compound; space group; case; experimental value; method; calculated bandgap energy [eV]
Ge(Se1−xSx)2 (x = 0.75); No. 43; randomly substituted solid solution; -; HSE06 hybrid DFT; 3.03
Y0.9In0.1TaO4; P2/c; random alloy; -; HSE06 hybrid DFT; 5.63
orthorhombic Ni2TaTeSe; No. 62; -; -; r²SCAN+rVV10; 0.00
monoclinic Ga2Te2Se; No. 9; -; Ga2Te2Se (defect zincblende with ordered vacancy planes, F-43m): band gap = 1.22 eV (optical transmission and reflectance); r²SCAN+rVV10; 1.47